| crystal | space group | case | theory | E_f [eV/atom] | measured |
|---|---|---|---|---|---|
| Al₇Cu₁₆Zr₆ | Fm3̄m, No. 225 | - | r2SCAN | -0.39 | - |
| AuCuGd₂Pb₂ | P3m1, No. 156 | - | r2SCAN | -0.59 | - |
| ZrTeSe4 | Cmc21 | - | optB86b-vdW | -0.72 | - |
| RbKBi2O6 | R-3 | - | r2SCAN | -1.28 | - |
| RbPbF3 | R3c | - | r2SCAN | -2.69 | - |
| BrCuTe₂ | P2₁/c, No. 14 | - | r²SCAN+rVV10 | -0.24 | - |
| CN₂Nb₂Y | P3̄m1, No. 164 | - | PBE | -1.11 | - |
| Al₃AsLi₂O₈ | R3̄m, No. 166 | - | r2SCAN | -2.65 | - |
| HKSSi | Pnma, No. 62 | - | r²SCAN+rVV10 | -0.76 | - |
| Ca₂O₄Sn | Pbam, No. 55 | - | r2SCAN | -2.73 | - |
| Nb₃NiSi₃ | C2/m, No. 12 | - | r2SCAN | -0.70 | - |
| As₄IKO₆ | P6/mmm, No. 191 | - | optB86b-vdW | -1.37 | - |
| Co2PtCu | P-3m1 | - | r2SCAN | -0.08 | - |
| ThRuIn | Pnma | - | r2SCAN | -0.55 | - |
| Al₅Ba₄ | P6₃/mmc, No. 194 | - | PBEsol | -0.26 | - |
| Al₂Na₂O₁₀Si₃ | P1̄, No. 2 | - | r2SCAN | -2.97 | Al2Na2O10Si3 (phase not stated): formation enthalpy -1242 kcal/mol, or -3.1681 eV/atom (298 K) |
| Sr2MgH6 | P-3 | - | r2SCAN | -0.54 | - |
| Cr₂La₃N₆ | I4/mmm, No. 139 | no spin | r2SCAN | -1.16 | - |
| Gd2CCl | R-3m | - | r2SCAN | -1.28 | - |
| NaAg | Fd-3m | - | r²SCAN+rVV10 | 0.04 | - |
| NbS₄Ti | C2/m, No. 12 | - | r²SCAN+rVV10 | -1.35 | - |
| AlCsS₄Zn₂ | Ima2, No. 46 | - | r²SCAN+rVV10 | -1.18 | - |
| Pd₃Th | Pm3̄m, No. 221 | - | r2SCAN | -0.91 | Pd3Th (P63/mmc): formation enthalpy -344.4 kJ/mol (high-temperature direct synthesis calorimetry) |
| PtReRh₂ | P4mm, No. 99 | - | r2SCAN | -0.07 | - |